Simulation summary

rigid-ion Morse (force field) run on theta-Al2O3, biaxially strained by -1% in the (001) plane finished: V/N = 8.8 A^3/atom; vs measured: unstrained Al2O3 (C2/m): volume = 9.37 Å³/atom (diffraction)
PBE+U run on V2Mg2BaO8 (R-3, no. 148) finished: cell length a = 5.136 Å, cell parameter along the c axis = 22.89 Å
GFN1-xTB (tight binding) run on Al3Ga2P2As3 (R3m, no. 160), uniaxial [1-100] strain of +3% finished: strain energy per atom = 5.345 meV/atom, uniaxial stress σ (positive in tension) = 2.574 GPa
DFT-LDA run on Mo2C (Pbcn), +0.5% biaxial strain in the (001) plane finished: density of states within about 0.4 eV of the Fermi energy = 0.560 states/eV per atom, strain energy per atom = 1.143 meV/atom, mean in-plane stress (negative in compression) = 2.892 GPa
DFT-LDA run on Pb6S3SeTe2 (C2/m, no. 12), biaxially strained by +1% in the (100) plane finished: V/N = 27.7 A^3/atom
GGA-PBE run on C (Fd-3m, no. 227), biaxially strained by -2% in the (001) plane finished: V/N = 5.5 A^3/atom; vs measured: unstrained C (Fd-3m): volume = 5.67 Å³/atom (313 K, diffraction)
GGA-PBE run on CaAl2HfO6 (Imm2) finished: average electron effective mass = 1.17 m₀
GGA-PBE run on NbZrN2 (P3m1, no. 156) finished: electronic DOS g(EF) = 0.798 states/eV per atom, average Fermi velocity = 2.733 10⁵ m/s
DFT-LDA run on NiPdCo2 (Pmmm, no. 47) finished: density of states within about 0.2 eV of the Fermi energy = 1.233 states/eV per atom, average Fermi velocity = 2.597 10⁵ m/s, spin polarization near EF = -77.02 %, highest spin moment of any atom = 1.861 Bohr magnetons
GGA-PBEsol run on 21R-SiC, uniaxial [1-100] strain of -0.75% finished: mean lateral strain ε_lat = 0.117 %
GW (G0W0 from PBE) run on wurtzite MgO (P6_3mc, no. 186), uniaxial [0001] strain of +0.8% finished: calculated direct gap Eg,dir = 5.688 eV; vs measured: unstrained MgO (Fm-3m): band gap = 7.8 eV (direct)
r²SCAN run on WZ InP finished: V/N = 25.8 A^3/atom; vs measured: InP (F-43m): volume = 25.41 Å³/atom (diffraction)
PET-MAD-S 1.6 (machine-learned potential) run on RuSb4 (P2_1/c, no. 14) finished: shear modulus (VRH average) = 46.00 GPa, VRH Young's modulus = 117.2 GPa, VRH Poisson's ratio = 0.274, polycrystalline P-wave velocity = 4.373 km/s, transverse wave speed cT in a polycrystalline solid = 2.439 km/s, Debye temperature from elastic constants = 275.6 K
GGA-PBE run on Bi2O2Se (I4/mmm, no. 139), biaxially strained by +1.6% in the (110) plane (remark: doubtful: it includes the strain energy of another functional's geometry) finished: strain energy per atom = -4.664 meV/atom
PBE+SOC run on LuF3 (P-3m1, no. 164), at a pressure of 4 GPa finished: calculated energy gap = 6.52 eV
r2SCAN+SOC run on ZrTaSe2Te2 (P2/m) finished: density of states within about 0.2 eV of the Fermi energy = 0.476 states/eV per atom
GGA-PBEsol run on V5P4Br4 (Cm, no. 8), biaxially strained by +2% in the (001) plane finished: density of states within about 0.4 eV of the Fermi energy = 0.613 states/eV per atom
HSE06@PBE run on Pb2AsTaO6 (Amm2), +2% uniaxial strain along [001] finished: calculated direct gap Eg,dir = 2.528 eV
HSEsol run on Cu4BN2Cl (P4/mmm, no. 123) finished: calculated energy gap = 0.38 eV
GGA-PBEsol run on anti-CdCl2-type Cs2O (R-3m, no. 166), at a pressure of 1 GPa finished: calculated energy gap = 1.22 eV; vs measured: Cs2O (R-3m): band gap = 2.0 eV (n-type)
PBE+D3(BJ) run on Bi2OSe2 (P4/nmm, no. 129) finished: bulk modulus = 64 GPa
GGA-PBEsol run on Bi3AlGa2 (I-4m2, no. 119) finished: V/N = 31.8 A^3/atom
HSE run on KY2CuS4 (Cmcm), +1% biaxial strain in the (001) plane, other dimensions held finished: calculated direct gap Eg,dir = 2.104 eV
SevenNet-l3i5 (machine-learned potential) run on Ir2RuWO8 (Pmmm, no. 47), biaxially strained by -4.5% in the (001) plane finished: strain energy per atom = 86.05 meV/atom, mean in-plane stress (negative in compression) = -30.61 GPa